{"compound": "NbVC", "space_group": "C2/m, no. 12", "method": "HSE", "calculated band gap [eV]": 0.00}
{"compound": "HfTa₂Nb₂C₅", "space_group": "R3̄m, no. 166", "system": "tantalum-site titanium, substitution level 1/8", "method": "r²SCAN", "D(E) averaged from about 0.4 eV below to about 0.4 eV above EF [states/eV per atom]": 0.282}
{"compound": "ZrPdSn", "space_group": "P6₃/mmc, no. 194", "method": "r²SCAN+D3(BJ)", "atomic volume [Å³/atom]": 19.0, "expt.": "ZrPdSn (F-43m): volume = 21.05 Å³/atom (diffraction)"}
{"compound": "V₄CoRu₃", "space_group": "Im3̄m, no. 229", "method": "r²SCAN", "density ρ [g/cc]": 8.950, "mean NN distance [Å]": 2.574, "lattice parameter a [Å]": 5.944, "mean bond length at the Ru site for 8-fold coordination [Å]": 2.574, "mean bond length at the Co site for 8-fold coordination [Å]": 2.574}
{"compound": "LiZn₂GaS₄", "space_group": "I4̄2m, no. 121", "system": "zinc-site cadmium, substitution level 1/8", "method": "SCAN+rVV10", "remark": "doubtful: it includes the strain energy of another functional's geometry", "ΔE_sub [eV]": 0.47}
{"compound": "(101̄0)-oriented PdNiSn₂ surface", "space_group": "P3̄m1, no. 164", "system": "d_slab = 3.5 Å", "method": "HSE", "D(E) averaged from about 0.2 eV below to about 0.2 eV above EF [states/eV per atom]": 0.573}
{"compound": "Ba₃SeF₃", "space_group": "R3̄, no. 148", "system": "selenium-site arsenic, substitution level 1/4", "method": "r²SCAN", "net spin magnetic moment per cell [Bohr magnetons]": 0.997, "maximum local spin moment [Bohr magnetons]": 0.014}
{"compound": "FePt₂Ni", "space_group": "P4mm, no. 99", "method": "PBEsol+DMFT", "max. long-lived d moment (PM state) [Bohr magnetons]": 2.530, "maximum equal-time d-shell moment [Bohr magnetons]": 2.758}
{"compound": "(110)-oriented La₃Cu₂Zn surface", "space_group": "P4/mmm, no. 123", "system": "d_slab = 10.3 Å", "method": "HISS", "D(E) averaged from about 0.2 eV below to about 0.2 eV above EF [states/eV per atom]": 0.791}
{"compound": "SrMg₆Zn₄", "space_group": "P6̄m2, no. 187", "system": "neutral zinc vacancy (9-fold site), 33-atom cell, μi = μi(pure element)", "method": "r²SCAN", "energy of formation [eV]": 0.84}
{"compound": "La3Ru2Cu4", "space_group": "C2/m", "system": "(010) surface, 4.2 Å film", "method": "vdW-DF3-opt2", "D(E) averaged from about 0.2 eV below to about 0.2 eV above EF [states/eV per atom]": 0.758}
{"compound": "Ta₄FeP", "space_group": "P4/mcc, no. 124", "method": "AM05", "D(E) averaged from about 0.4 eV below to about 0.4 eV above EF [states/eV per atom]": 0.838}